Pt3Ir5Si4 (space group P3m1) by MACE-MPA-0 (machine-learned potential) => elastic constant C44 101.5 GPa, Poisson's ratio (Hill average) 0.353, longitudinal speed of sound in a polycrystal 4.248 km/s, transverse speed of sound in a polycrystal 2.022 km/s, elastic Debye temperature 274.6 K
V₃Mo₂N₅ (space group R-3m, #166) by PET-OMat-S (machine-learned potential) => elastic constant C44 142.2 GPa, Poisson's ratio (Hill average) 0.348, longitudinal speed of sound in a polycrystal 7.552 km/s, transverse speed of sound in a polycrystal 3.643 km/s, elastic Debye temperature 579.0 K
rock-salt HfN (space group Fm-3m) by PBE+SOC => elastic constant C44 117.2 GPa, Poisson's ratio (Hill average) 0.255, longitudinal speed of sound in a polycrystal 5.885 km/s, transverse speed of sound in a polycrystal 3.375 km/s, elastic Debye temperature 491.1 K [observed: C44 150 GPa (295 K, neutron scattering), Poisson's ratio 0.25 (cubic), Debye temperature 421 K (B1, calorimetric, computed per mole of metal atoms only, low-temperature specific heat)]
Bi3Sb5 (space group R3m) by PBEsol => elastic constant C44 33.43 GPa, Poisson's ratio (Hill average) 0.254, longitudinal speed of sound in a polycrystal 3.128 km/s, transverse speed of sound in a polycrystal 1.797 km/s, elastic Debye temperature 187.5 K